C3H10NO5P (P21/c): theory against experiment

### Volume
| source | value | notes |
|---|---|---|
| lab | 9.46 Å³/atom | 293 K, diffraction |
| r²SCAN+rVV10 | 9.07 Å³/atom | calculated |